Computed values

| formula | space group | case | functional | remark | result | observed |
|---|---|---|---|---|---|---|
| NbSTe | No. 160 | two-dimensional crystal, 2-layer | GGA-PBEsol | doubtful: the k-mesh, or the interpolation on it, may be too coarse | electronic density of states near the Fermi level (within about 0.2 eV) 1.079 states/eV per atom | - |
| Al3As2Sb | P3m1 | - | PET-OMat-S (machine-learned potential) | - | cell volume per atom 25.7 Å3/atom | - |
| HfSiC2 | P3m1 | Ga substituting for Si (site 2 of 2), 1 in 8 | HSE | - | computed maximum gap around the Fermi energy 0.783 eV; computed electronic gap between occupied and empty levels 0.362 eV; total magnetic moment per cell 0.999 μB; max. atomic spin moment ms 0.208 μB | - |
| (11-20) CuPt-ordered GaP₀.₅As₀.₅ surface | - | 5.9 Å thick layer | HSE06@PBE | - | computed band gap 0.85 eV | bulk GaP0.5As0.5 (alloy, F-43m): band gap 2.05 eV |
| CdGa₂Se₄ (cadmium gallium selenide) | No. 5 | - | PET-OMat-S+D3(BJ) (machine-learned potential) | - | cell volume per atom 25.6 Å3/atom | CdGa2Se4 (I-4): volume 25.28 Å³/atom (diffraction) |
| wurtzite InP | P63mc | (10-10) surface, 7.1 Å film | DFT-LDA | - | computed direct band gap 1.145 eV | InP (P63mc): band gap 1.42 eV (nanostructure, 300 K, photoluminescence) |
| LiGaTe2 | P-4m2 | neutral Ga vacancy, 32-atom cell | GGA-PBEsol | doubtful: the moment doesn't fit the electron count, so bands are partly filled on this k-mesh | total magnetic moment per cell 1.929 μB; max. atomic spin moment ms 0.156 μB | - |
| ordered Sc₀.₄In₀.₂Al₀.₂Ga₀.₂N | No. 44 | - | GGA-PBEsol | doubtful: the cell and its end members may not have kept one structure | ΔH_mix relative to Sc₂InAl₂N₅ (Imm2) and Sc₂InGa₂N₅ (Imm2) 3.687 meV/atom | - |
| PdTe2 | Pa-3 | neutral Pd-on-Te antisite, 24-atom cell, Te-rich | GGA-PBEsol | doubtful | E_form 2.48 eV | - |
| TaNbP2 | Pc | - | HSEsol | doubtful: it includes the strain energy of another functional's geometry | ΔH_mix relative to NbP (I41md) and TaP (I41md) -1.779 meV/atom | - |
| ordered InTe₀.₁₂₅S₀.₁₂₅Se₀.₇₅ | No. 156 | neutral antisite Te on the In sublattice (TeIn) (site 2 of 8), 48 atoms per supercell | r2SCAN+D3(BJ) | - | computed maximum gap around the Fermi energy 0.810 eV; computed electronic gap between occupied and empty levels 0.000 eV | - |
| ordered In₀.₂₅Al₀.₇₅N | No. 156 | neutral In vacancy (VIn), 32 atoms per supercell | GGA-PBEsol | - | average outward relaxation of the first-neighbor shell around the defect 0.064 angstrom; maximum change in position of a host atom 0.193 angstrom | - |
| fluorite CdF2 | Fm-3m | neutral Cd vacancy, 24-atom cell, Cd-rich | GGA-PBE | - | E_form 7.97 eV | - |
| SnGeN2 | Ima2 | (010) surface, 11.7 Å film | GGA-PBE | - | mean NN distance 1.947 angstrom; film thickness (nucleus to nucleus) 9.848 angstrom; min. internuclear distance 1.763 angstrom | - |
| Ga6TeSe5 | Cm | - | r2SCAN+D3(BJ) | - | cell volume per atom 25.5 Å3/atom | - |
| ordered Zn₀.₅Cd₀.₅SnO₃ | No. 146 | - | GGA-PBE | - | cell volume per atom 12.7 Å3/atom | - |
| TaBaO₃ | No. 221 | Ca incorporated on the Ba sublattice (CaBa), substitution level 1/8 | GGA-PBE | - | substitutional energy 0.48 eV | - |
| WN | P63mc | (10-10) surface, 10.1 Å film | GGA-PBE | - | mean NN distance 1.998 angstrom; film thickness (nucleus to nucleus) 8.770 angstrom; min. internuclear distance 1.962 angstrom | - |
| (110) AuPd surface | No. 221 | 13.7 Å thick layer | LDA (VWN) | doubtful: it includes the strain energy of another functional's geometry | E_surf 1.67 J/m² | - |
| Sb₂Se₂Te | No. 166 | two-dimensional crystal, 2-layer | DFT-LDA | - | electron affinity χ 5.01 eV | - |
| Mg3Cd5Zn2S6Se4 | P1 | - | GGA-PBEsol | - | computed band gap 1.23 eV | - |
| InAlSc₃YAs₆ | No. 25 | neutral As vacancy (VAs) (site 5 of 6), 24 atoms per supercell | GGA-PBEsol | - | electronic density of states near the Fermi level (within about 0.4 eV) 0.326 states/eV per atom | - |
| Bi₂O₂Se (bismuth oxyselenide) | No. 139 | (100)-oriented surface, 5.8 Å thick layer | PET-OMAD-S (machine-learned potential) | - | E_surf 0.89 J/m² | - |
| (010) ordered CaGeSe₁.₅Te₁.₅ surface | No. 8 | 7.2 Å thick layer | PW91 | - | electron affinity χ 4.33 eV | - |